First-principles data

DFT-PBE predicts that tetragonal LaC2 (space group I4/mmm) (at 2 GPa) has a change in volume of -2.132 %.
DFT-PBEsol gives tetragonal Sr3Cr2O5Br2 (space group I4/mmm, tetragonal) a volume of 16 Å³ per atom.
PBE0 predicts that hexagonal boron nitride (BN) (space group P-6m2, hexagonal) has a theoretical smallest direct gap of 6.585 eV. Experiment gives BN (hexagonal (layered), P63/mmc) a smallest direct gap of 6.42 eV (film, 300 K, photocurrent excitation spectroscopy).
DFT-PBE gives monoclinic gallium aluminum nitride GaAl2N3 (space group Pm, monoclinic) (-0.5% uniaxial strain parallel to [010]) a hole mass (harmonic mean over directions) of 0.601 m_e, an energy relative to the unstrained cell of 0.275 meV/atom and a uniaxial stress, positive in tension of -1.502 GPa.
GW (G0W0@PBE) gives trigonal ordered Si0.5Ge0.5 (space group P3m1, trigonal) a theoretical smallest direct gap of 1.329 eV.
DFT-PBEsol predicts that monoclinic Nb2WMo2 intermetallic (space group C2/m, monoclinic) (+2.4% uniaxial strain parallel to [010]) has a density of states within about 0.2 eV of the Fermi level of 0.534 states/eV per atom, an energy relative to the unstrained cell of 6.443 meV/atom and a uniaxial stress, positive in tension of 5.627 GPa.
PET-OMat-S (machine-learned potential) predicts that trigonal Al2Cu intermetallic (space group P-3m1, trigonal) (ε_biax = -2% in the (0001) plane) (remark: without LO-TO splitting) has a top optical phonon of 334 cm⁻¹.
revTPSS gives trirutile cobalt tantalate (ferromagnetic) a net moment of 0.3 μB per atom.
SevenNet-0 (machine-learned potential) gives pyrophanite (manganese titanate) an elastic constant C44 of 39.14 GPa, a Poisson's ratio (Hill average) of 0.350, a longitudinal speed of sound in a polycrystal of 6.920 km/s, a transverse speed of sound in a polycrystal of 3.325 km/s and an elastic Debye temperature of 496.7 K.
DFT-PBEsol gives CdTiO3 (space group Pnma) an energy relative to the R-3 structure of 26.67 meV/atom.
GLLB-SC gives K2NiF4-type Sr2ZrO4 (-0.8% uniaxial strain parallel to [001]) (remark: doubtful) a hole mass (harmonic mean over directions) of 1.634 m_e.
DFT-PBE predicts that a 2D slab of platinum disulfide (PtS2) (remark: without LO-TO splitting) has a top optical phonon of 324 cm⁻¹.